formula	space group	case	method	remark	atomic volume [Å³/atom]	measured
PrCo4B	P6/mmm	-	GGA-PBE	-	12.9	volume 13.02 Å³/atom (diffraction)
vacancy-ordered double perovskite Cs2PtCl6	-	uniaxial strain ∥ [111]: +0.5%	PET-MAD-S 1.6 (machine-learned potential)	-	30.8	unstrained Cs2PtCl6 (Fm-3m): volume 29.35 Å³/atom (diffraction)
TiMoCSn	Pmm2	external pressure of 3 GPa	GGA-PBEsol	-	16.8	-
Cu2InGaSe4	I-42m	uniaxial strain ∥ [001]: +0.75%	SevenNet-l3i5 (machine-learned potential)	-	24.0	-
Ba3Co2Si4O14	C2	-	PBE+U	-	13.8	-
andalusite (Al2SiO5)	-	-0.75% (001) biaxial strain	GGA-PBE	-	10.9	unstrained Al2SiO5 (Pnnm): volume 10.69 Å³/atom (diffraction)
Cs3RbLi2In2F12	R3m	-	GGA-PBEsol	-	16.4	-
SrSnO3	P4/mbm	-0.75% (001) biaxial strain	GGA-PBE	-	13.7	unstrained SrSnO3 (Pnma): volume 13.13 Å³/atom (diffraction)
Zr3HfO8	Pmm2	uniaxial strain ∥ [100]: +1.5%	SevenNet-l3i5 (machine-learned potential)	-	11.7	-
B2 MgSc	Pm-3m	-	GGA-PBE	-	23.6	-
BaSr2MgGe2O8	P-3m1	-	r²SCAN	-	13.9	-
Mn2IrCo	C2/m	external pressure of 2.5 GPa	GGA-PBEsol	not the ground state	11.3	-
ScBa2NbO6	P4/mmm	+0.8% (001) biaxial strain	GGA-PBE	-	14.4	-
Co2NiCu	R3m	+0.8% (10-10) biaxial strain	EAM (force field)	-	11.3	-
Ga4Sb3P	P-43m	-	CHGNet 0.3.0 (machine-learned potential)	-	27.0	-
Mg6As3Bi	R-3m	+1.5% (0001) biaxial strain	PET-OMat-S (machine-learned potential)	-	25.9	-
MnAuP	P-62m	-	SevenNet-l3i5 (machine-learned potential)	doubtful: it relaxed to a cell whose proportions differ from the given one's by over 8%	16.3	-
TaMo	Cmmm	-	rSCAN	-	16.7	-
WGeSi	Cmcm	-0.8% uniaxial strain along [100]	SCAN	-	14.0	-
zinc-blende GaAs	F-43m	-2.4% biaxial strain in the (001) plane	PBE+D2	-	21.7	unstrained GaAs (F-43m): volume 22.59 Å³/atom (diffraction)
GeHf3C3Sn	P3m1	at 6 GPa	GGA-PBEsol	-	16.8	-
Ti2WMoTe8	P-6m2	uniaxial strain ∥ [1-100]: +1.6%	rev-vdW-DF2	-	26.5	-
Ag5NiSn2	Pmm2	-	LDA	-	16.6	-
Ta3Nb2C5	C2/m	+1.2% (010) biaxial strain	GGA-PBEsol	-	11.1	-
half-Heusler TaFeSb	-	-1% (001) biaxial strain	WC	-	16.9	-
LiAlPI	P63mc	+2% (0001) biaxial strain	GGA-PBEsol	-	26.6	-
RuPt	P4/mmm	+1.6% (001) biaxial strain	GGA-PBEsol	-	14.3	-
CuAlOSe	Pmm2	-	PBE+D3(BJ)	-	18.4	-
YSc4GaN6	P4mm	-	PET-OMat-S (machine-learned potential)	-	12.0	-
TaMn2 Laves phase	-	-	GGA-PBEsol	-	12.7	volume 13.26 Å³/atom (diffraction)
Cd2AsCl	P3m1	-	r2SCAN+D3(BJ)	-	28.7	-
Co2Ir	I4/mmm	external pressure of 2.5 GPa	PW91	-	12.1	-